Benchmark for NbIrGe (Pnma)

Volume: calculated: PBEsol 15.36 Å³/atom; LDA 15.08 Å³/atom; r2SCAN+rVV10 15.46 Å³/atom; PET-OMat-S (machine-learned potential) 15.91 Å³/atom; PBE 15.85 Å³/atom; PET-OMAD-S (machine-learned potential) 15.36 Å³/atom; MACE-MPA-0 (machine-learned potential) 15.7 Å³/atom; r²SCAN 15.58 Å³/atom | expt.: 15.52 Å³/atom (diffraction)